carlfriesite (CaTe3O8) by HSE06 => calculated band gap 3.90 eV
Mg16Sn15GeAs16P16 (space group C2) by HSEsol => calculated band gap 1.74 eV
MgCd3Se4 (space group Pmn21) by HSE06 => calculated band gap 2.10 eV
Fe8Co (space group I4/mmm) by r2SCAN => calculated band gap 0.00 eV
cubic spinel ZnIn2O4 by DD-r2SCANH with spin-orbit coupling => calculated band gap 3.92 eV
ZrGe7Si16S48 (space group C2) by r2SCANh => calculated band gap 2.73 eV
kesterite Ag2ZnSnS4 by r2SCAN+rVV10 => calculated band gap 0.93 eV
Sr2Ca(PO4)2 (space group R-3m) by r2SCAN => calculated band gap 6.36 eV
CaSc2Cu9 (space group R-3m) by r2SCAN => calculated band gap 0.00 eV
SeF6 (space group R-3) by HSE06+D3 => calculated band gap 7.44 eV
Ti3SnO8 (space group Cmmm) by HSE06 => calculated band gap 3.36 eV
Sc3SbO7 (space group C2221) by HSE06 => calculated band gap 5.22 eV
Ag2SnTe3 (space group Cc) by HSE06 => calculated band gap 0.30 eV; vs lab value: Ag2SnTe3 (phase not stated): band gap 0.08 eV (thermal gap, transport)
TiW17Se36 (space group P-6m2) by HSE06 => calculated band gap 0.00 eV
ScTiGe (space group I4/mmm) by r2SCAN => calculated band gap 0.00 eV
Gd2Mo3O12 (space group P-421m) by HSE06 => calculated band gap 5.09 eV
MgHgSi2As4 (space group I-4) by HSE06 with spin-orbit coupling => calculated band gap 1.42 eV
La8NiZn7C8 (space group Cm) by r2SCAN => calculated band gap 0.00 eV
SrSCl (space group Immm) by G0W0 with spin-orbit coupling => calculated band gap 4.41 eV
Ga5As3Te3 (space group Pmm2) by QSGW => calculated band gap 0.79 eV
Zn8Ti7SiN16 (space group P1) by r2SCANh => calculated band gap 3.53 eV
ZnGa2GeN4 (space group I-42m) by HSE06 => calculated band gap 2.99 eV; vs lab value: ZnGa2GeN4 (alloy, P63mc): band gap 3.02 eV
Ba8Bi16O47S (space group Cm) by HSEsol => calculated band gap 2.37 eV
GdThSb2 (space group R-3m) by r2SCAN+rVV10 => calculated band gap 0.00 eV
orthorhombic perovskite SrSnO3 (space group Pnma) by HSE06 => calculated band gap 3.54 eV; vs lab value: band gap 4.27 eV (orthorhombic perovskite, indirect)
BiGa7Nb8O32 (space group Cm) by r2SCANh => calculated band gap 3.66 eV
Ag16Hg7Ge8NbS32 (space group P1) by HSE06 => calculated band gap 0.50 eV
PrAuAl2 (space group R-3m) by r2SCAN (remark: 4f levels left out) => calculated band gap 0.00 eV
Ta2Mo2C3 (space group R-3m) by r2SCAN => calculated band gap 0.00 eV
ZnZrNb2O8 (space group C2/c) by HSEsol => calculated band gap 4.96 eV
SrCuSF (space group P4/nmm) by HSE06 => calculated band gap 2.96 eV; vs lab value: band gap 3.1 eV
Zn4TeSe3 (space group Pmm2) by G0W0 with spin-orbit coupling => calculated band gap 2.19 eV